First-principles data

1. TaNbC₂(100) surface (No. 12), 11.0 Å film: GGA-PBEsol computed E_g 0.00 eV
2. BaSrHfTiO₆ (No. 25): GW (G0W0 from PBE) computed E_g 4.29 eV
3. LiSrIn₃P₄ (No. 215): GGA-PBEsol computed E_g 0.41 eV
4. Bi₂Sb₄Se₃Te₆ (No. 12): r2SCAN meta-GGA (remark: doubtful: so small a gap may close between the k-points) computed E_g 0.08 eV
5. Ge₄Se₃S, two-dimensional crystal: GGA-PBE computed E_g 0.94 eV
6. Sn2Pt2S4TeSe3, sheet: HSEsol computed E_g 1.06 eV
7. 3R-Nb₂CS₂, two-dimensional crystal, 2 layers: optB88-vdW computed E_g 0.00 eV [experiment: bulk Nb2CS2 (MXene): band gap 0 eV (a metal, no gap)]
8. InGaAl₂O₆ (No. 1): r2SCAN meta-GGA computed E_g 2.81 eV
9. Li₂AgF₆(100) surface (No. 136), 7.1 Å film: GGA-PBE computed E_g 0.00 eV
10. Mg₂Zn₂SnGe₃O₁₂ (No. 146): HSE06@PBE computed E_g 4.15 eV
11. ZrTiSi₂(010) surface (No. 31), 13.4 Å film: r2SCAN+SOC computed E_g 0.00 eV
12. HfTiSi₄(010) surface (No. 38), 7.2 Å film: PW91 computed E_g 0.00 eV
13. caesium triiodide(010) surface (No. 62), 13.6 Å film: PBE0@PBE computed E_g 3.41 eV [experiment: bulk CsI3 (Pnma): band gap 1.79 eV (single crystal)]
14. Zn₂SSe(112̄0) surface (No. 156), 7.8 Å film: HSE06@PBE computed E_g 3.50 eV
15. TlInZr₂O₆ (No. 38): PW91 computed E_g 2.80 eV
16. 3C-carborundum(110) surface (No. 216), 12.4 Å film, hydrogen-capped: HSE06@PBE computed E_g 2.75 eV [experiment: bulk SiC (β, sphalerite, F-43m): band gap 2.3 eV (298 K)]
17. hydrophilite (calcium dichloride), (001) surface, 6.2 Å film: HSE06 hybrid DFT computed E_g 5.90 eV [experiment: bulk CaCl2 (Pnnm): band gap 10.5 eV (single crystal, XPS and quantum yield)]
18. SnGeBi4Te8 (C2/m), sheet, 2 layers: PBE0@PBE computed E_g 1.41 eV
19. Sr₂HfZrS₄O₂ (No. 12): GGA-PBE computed E_g 0.93 eV
20. Si₅Ge₃ (No. 215): B3LYP computed E_g 1.74 eV
21. trichromium silicide(110) surface (No. 225), 4.0 Å film: r2SCAN meta-GGA (remark: doubtful) computed E_g 0.00 eV [experiment: bulk Cr3Si (A15, Pm-3n): band gap 0 eV (metallic, no gap)]
22. tantalum(V) oxide(010) surface (No. 65), 6.5 Å film: GGA-PBEsol computed E_g 1.88 eV [experiment: Ta2O5 (phase not stated): band gap 4.0 eV (n-type)]
23. In₂GaPAs₂(112̄0) surface (No. 156), 6.3 Å film: HSE06 hybrid DFT computed E_g 1.16 eV
24. cadmium dichloride (No. 166): PBE0@PBE computed E_g 5.49 eV [experiment: band gap 6.4 eV (single crystal, near-normal-incidence reflectance)]
25. PtPdZn₂(110) surface (No. 63), 10.4 Å film: GGA-PBE computed E_g 0.00 eV
26. SnGeO4 (P21/c), (001) surface, 7.4 Å film: HSE06@PBE computed E_g 2.30 eV
27. pyrite-type zinc diselenide: GGA-PBE computed E_g 0.73 eV
28. NaLiSe (No. 216): SCAN computed E_g 3.08 eV
29. Na₂TaNbO₆ (No. 146): SCAN computed E_g 3.24 eV
30. MnSb₂F₁₂ (No. 2), two-dimensional crystal, 2 layers: rVV10 computed E_g 1.15 eV
31. magnesium metastannate (No. 12): HSE06@PBE computed E_g 3.59 eV [experiment: MgSnO3 (phase not stated): optical gap 3.38 eV (film, direct allowed, spray-deposited from 1:1 Mg:Sn solution, annealed at 500 C, Tauc plot)]
32. MgZnO2 (R-3m), (10-10) surface, 3.5 Å film: PBE+D3(BJ) computed E_g 1.46 eV [experiment: Mg0.5Zn0.5O (alloy): band gap 4.5 eV (film)]